Calculated properties

1. CuAlS₂ in P1: HSE calculated band gap 2.0 eV [measured: CuAlS2 (chalcopyrite, I-42d): band gap = 3.49 eV (direct)]
2. MoO₂ in R3m: vdW-DF-cx elastic constant C33 47.14 GPa, elastic constant C44 10.07 GPa, Poisson's ratio (Hill average) 0.267
3. In₄AlP₃As₂ in Imm2, in the Ga₄AlP₃As₂ lattice: PBE0 calculated band gap 2.1 eV
4. bcc Ar in Im-3m: TASK mean electron mass 0.62 electron masses [measured: Ar (solid, Fm-3m): electron mass = 0.5 m_e (from Wannier series of Xe impurity, impurity exciton spectra)]
5. 1T-TiSe₂ in P3̄m1, under uniaxial strain of +1.5% in the [11̄00] direction: MS2 reflectance at 589 nm 40.11 %, refractive index at 589 nm 2.076, extinction coefficient at 589 nm 2.099, refractive index at 193 nm 1.024, extinction coefficient at 193 nm 1.579 [measured: unstrained TiSe2 (P-3m1): refractive index = 5.92]
6. NbO2 in I41/amd: HISS volume 12 Å³ per atom [measured: NbO2 (I41/a): volume = 11.69 Å³/atom (diffraction)]
7. body-centered cubic Tl: LDA volume 27 Å³ per atom [measured: volume = 29.25 Å³/atom (diffraction)]
8. LaFeSi in P4/nmm, -1.5% biaxial strain in the (100) plane: r²SCAN lattice constant c 7.128 Å, density 6.280 g/cm³, mean distance to the nearest neighbour 2.518 Å, shortest distance from Si to its first shell of neighbours 2.293 Å, longest distance from Si to its first shell of neighbours 2.318 Å, strain normal to the (100) plane 0.771 % [measured: unstrained LaFeSi (tetragonal layered 111-type, P4/nmm): a = 4.11, c = 7.16 Å (powder X-ray diffraction)]